Formula; Space group; Case; Method; Result; lab value
RbNaCdO2; C2/m; -; B3LYP; "computed smallest direct gap 2.743 eV; shear modulus (Hill average) 17.80 GPa; Young's modulus (Hill average) 45.95 GPa; Poisson's ratio (Hill average) 0.290; longitudinal speed of sound in a polycrystal 3.655 km/s; transverse speed of sound in a polycrystal 1.986 km/s"; -
CdIn2SnO6; R3; -1.5% axial strain in the [1-100] direction; RS-DDH; computed smallest direct gap 3.113 eV; -
wurtzite boron monophosphide; -; ε = +3% along [11-20], all other strain components zero; evGW@r²SCAN; computed smallest direct gap 3.494 eV; BP (F-43m): smallest direct gap = 4.25 eV (film, photo- and electroreflectance)
low-temperature orthorhombic sodium cyanide; Pmmn; -; M06-HF; computed smallest direct gap 13.85 eV; -